Computed values

When alpha-CuGaO2 (at 2.5 GPa) is calculated with DFT-r2SCAN (remark: without LO-TO splitting), the highest zone-center phonon is 738 cm⁻¹. Measurements on CuGaO2 (rhombohedral delafossite, R-3m) at ambient pressure find a highest zone-centre phonon of 729 cm⁻¹ (Raman spectroscopy).
When C4 Ge1 Si3 Sn2 (space group #160) (at 4.5 GPa) is calculated with PET-OMAD-S (machine-learned potential) (remark: without LO-TO splitting), the highest zone-center phonon is 840 cm⁻¹.